DFT results

| crystal | space group | functional | volume [Å3/atom] | experimental value |
|---|---|---|---|---|
| tetragonal Pd6MnZr | P4/mmm | DFT (r2SCAN) | 15.5 | - |
| tetragonal SnCs2I4Cl2 | I4/mmm | DFT (r2SCAN) | 42.2 | - |
| Ba4SrO5 | I4/m | DFT (r2SCAN) | 20.5 | - |
| KNO3 phase IV | Pnma | DFT (r2SCAN) | 14.0 | volume 15.96 Å³/atom (298 K, diffraction) |
| cubic OsTcTaGe | F-43m | r²SCAN+rVV10 | 14.8 | - |
| rutile MoO2 | - | hybrid DFT (HSE06) | 11.1 | volume 11.02 Å³/atom (diffraction) |
| trigonal Rh2Si3Bi | P-3m1 | DFT (r2SCAN) | 18.0 | - |
| tetragonal NbPdO4 | I41md | DFT (r2SCAN) | 11.7 | - |
| CoNi2Ge2 | C2/m | DFT (r2SCAN) | 12.4 | - |
| triclinic Sc2GeS5 | P-1 | r²SCAN+rVV10 | 21.4 | - |
| orthorhombic In2AuZr2 | Pmm2 | DFT (r2SCAN) | 22.4 | - |
| monoclinic AlLiH4 | P21/c | r²SCAN0 | 8.4 | - |